First-principles data

RPBE gives Ti2Zr3Si3 in P6_3/mcm, No. 193 an E_form of -0.85 eV per atom.

PBE+D3(BJ) predicts that Ga8Se5S3 in P3m1, No. 156 has a mean NN distance of 2.422 angstrom, a unit-cell parameter a of 3.705 angstrom and an average Ga-site bond length (4 nearest neighbors) of 2.431 angstrom.

PET-MAD-S 1.6+D3(BJ) (machine-learned potential) predicts that Ga3In3P4Sb2 in Cm, No. 8 has a lowest Γ-point phonon frequency excluding acoustic modes (imaginary reported as negative) of 47.45 cm-1.

GGA-PBEsol predicts that Al5N4As in I-4, No. 82 has a shear modulus (VRH average) of 86.31 GPa, a VRH Young's modulus of 219.4 GPa, a C11 of 248.4 GPa, a C12 of 96.87 GPa and a C13 of 126.1 GPa.

r²SCAN predicts that NbTaLi2O6 in C2, No. 5 (-2.25% biaxial strain in the (001) plane) has a total energy per atom referenced to zero strain of 11.17 meV per atom and an average in-plane stress (tensile positive) of -6.960 GPa.

GGA-PBE predicts that Pd3Li2TeO8 in R-3m, No. 166 has an E_form of -0.86 eV per atom.

PBE+U predicts that Li4SbFe3O8 in C2/m, No. 12 has a V/N of 10.0 A^3/atom.

PBEsol+D3(BJ) gives Na2LiF3 in P-3m1 (-2% biaxial strain in the (0001) plane) a calculated VBM–CBM gap of 6.99 eV.

GGA-PBE gives InSc3N4 in C2/m, No. 12 (C2/m order with 46% unlike pairs) a V/N of 11.9 A^3/atom.

WC predicts that fluorite cadmium fluoride in Fm-3m, No. 225 (-4.5% uniaxial strain along [110]) has a calculated smallest direct gap of 3.330 eV. In the lab, unstrained CdF2 (Fm-3m) shows a smallest direct gap of 8.7 eV.

GGA-PBEsol predicts that Hf3Si3N8 in R3, No. 146 (on the lattice of Hf3Ge3N8) has a lowest Γ-point phonon frequency excluding acoustic modes (imaginary reported as negative) of 86.75 cm-1, an average high-frequency dielectric constant of 6.476, a n_avg (long-wavelength limit, mean over directions) of 2.545 and a linear birefringence (e-ray index minus o-ray index) of -0.131.

PET-OMat-S (machine-learned potential) gives HfZn2Ga in P4/mmm an E_form of -0.34 eV per atom.